First-principles data

According to MACE-MPA-0 (machine-learned potential), RbAu3Se2 [P-3m1] (+1.5% uniaxial strain along [0001]) has a cell volume per atom of 31.9 A^3/atom. Experiment gives unstrained RbAu3Se2 (P-3m1) a volume of 28.17 Å³/atom (diffraction). According to DFT-PBEsol, TiSiC2 [P6_3mc] has a cell volume per atom of 11.6 A^3/atom.